First-principles data

## 3R-Ta2CS2 (R-3m), sheet, 2 layers
PBE results
density of states N(E) averaged over approximately EF ± 0.2 eV: 0.259 states/eV per atom

## Sn2CdBeP4 (I-4)
r2SCAN+D3(BJ) results
harmonic average of the effective mass of holes over crystal directions: 0.214 m0
Voigt–Reuss–Hill shear modulus: 41.61 GPa
Hill-averaged Young's modulus: 105.2 GPa
highest zone-center phonon frequency of the computed cell: 533.7 1/cm
mixing energy relative to CdSnP2 and BeSnP2 in the I-42d structure: 24.90 meV/atom
polycrystalline Poisson's ratio ν (Hill average): 0.264

## In3PAs2(11-20) surface (P3m1), 8.5 Å thick layer
PBE results
electron affinity χ: 3.79 eV

## Ga3InO6 (Cm)
PBE results
heat of formation: -1.75 eV atom⁻¹

## WZrS2 (Pmm2), neutral sulfur vacancy defect (next to 4 W and 2 Zr), 32-atom supercell
GFN1-xTB (tight binding) results
remark: doubtful: it relaxed to a cell whose proportions differ from the given one's by over 8%
density of states N(E) averaged over approximately EF ± 0.4 eV: 0.992 states/eV per atom

## AlGaInAs3 (P3m1), sulfur substituting for arsenic (next to 1 Ga and 3 In), 1 out of 12
PBEsol results
calculated largest gap near EF: 0.310 eV
calculated ε(lowest unoccupied) − ε(highest occupied): 0.000 eV

## TiZr2HfO8 (I-4), neutral titanium vacancy defect, supercell size: 48 atoms, reference: pure elements
PET-OMat-S+D3(BJ) (machine-learned potential) results
E_f: 15.00 eV

## WSeTe (P63mc), two-dimensional (2D) nanosheet, 2-layer stack
LDA results
remark: doubtful
ionization potential (IP): 4.34 eV

## marcasite-type RuAs2(100) surface, 5.4 Å thick layer
PET-MAD-S 1.6 (machine-learned potential) results
γ_surf: 2.08 J m⁻²

## Mg3CdS3Te (P3m1), neutral cadmium-on-magnesium antisite defect (next to 1 S and 3 Te), supercell size: 32 atoms, reference: pure elements
PBEsol results
E_f: 1.12 eV

## CdZn5S2Se4 (R3)
PBEsol results
atomic volume: 22.2 A^3/atom

## TiHf2CN2 (P3m1), chlorine substituting for carbon, 1 out of 4
r²SCAN results
lattice parameter a: 3.212 Å
cell length c: 7.778 Å
doped-site bond distance d_avg, averaged over the 6 nearest neighbours: 2.457 Å
volume change per atom: 3.494 %

## Co3Fe (P4/mmm), neutral iron vacancy defect, 32-atom supercell
PBEsol results
mean outward relaxation of the nearest neighbours around the defect: -0.056 Å
maximum host-atom displacement Δr_max: 0.172 Å

## Ga9In2AlSe3S9 (P31m)
MACE-MPA-0+D3(BJ) (machine-learned potential) results
incompressibility: 35 GPa

## BiSeI (Pnma)
LDA results
lattice parameter a: 8.503 Å
b: 4.155 Å
cell length c: 10.34 Å
density ρ: 7.548 g/cm3
average nearest-neighbor distance: 2.887 Å
separation of the closest pair of atoms: 2.725 Å
measured: a = 8.707, b = 4.22, c = 10.584 Å (on the paper's own axes), density 7.16 g/cm³ (298 K, X-ray)

## MAX-phase GaMo2C, neutral gallium-on-molybdenum antisite defect, supercell size: 32 atoms, reference: pure elements
SevenNet-l3i5 (machine-learned potential) results
E_f: 1.37 eV

## Ge3Sn3Si2 (Cm)
PBEsol results
density ρ: 4.994 g/cm3
average nearest-neighbor distance: 2.523 Å
lattice parameter a: 13.91 Å
b: 4.196 Å
cell length c: 7.289 Å
∠(a, c) of the conventional cell: 99.98 degrees

## PtSn2Hf2Se10 (P3m1), chlorine substituting for selenium (site 3 of 10), 10% Cl doping
LDA results
calculated ε(lowest unoccupied) − ε(highest occupied): 0.000 eV

## In6P2As2BiSb (C2)
revPBE+D3 results
calculated band gap: 0.00 eV

## TaSiC2 (P3m1)
r²SCAN results
density of states N(E) averaged over approximately EF ± 0.4 eV: 0.268 states/eV per atom

## VOCl (Pmmn)
PBE+D3(BJ) results
density of states N(E) averaged over approximately EF ± 0.2 eV: 0.751 states/eV per atom
spin polarization near EF: 100 %
largest local magnetic moment (spin contribution): 1.877 μ_B
measured: ordered moment 1.3 μB (for V, roughly, at 2 K, by neutron diffraction, on a powder)

## Al4Ni3Pt (P4/mmm), silver substituting for nickel (site 2 of 2), 16.7% Ag doping
PBE results
lattice parameter a: 5.904 Å
cell length c: 3.069 Å
doped-site bond distance d_avg, averaged over the 8 nearest neighbours: 2.609 Å
volume change per atom: 4.460 %

## 1T-TiSe2 (P-3m1), two-dimensional (2D) nanosheet, 3-layer stack
vdW-DF results
calculated band gap: 0.00 eV
measured: TiSe2 (normal phase, 3 trilayers, P-3m1): band gap 0.04 eV (few layers, film, 3 layers, 300 K, ARPES lineshape fitting)

## HfO2 (Pbca)
PBEsol results
lattice parameter a: 5.165 Å
b: 5.273 Å
cell length c: 10.12 Å
density ρ: 10.14 g/cm3
average nearest-neighbor distance: 2.094 Å
separation of the closest pair of atoms: 2.053 Å
measured: a = 5.06, b = 10.017, c = 5.228 Å (diffraction, on the paper's own axes); HfO2 (phase not stated): density 10.108 g/cm³ (X-ray diffraction)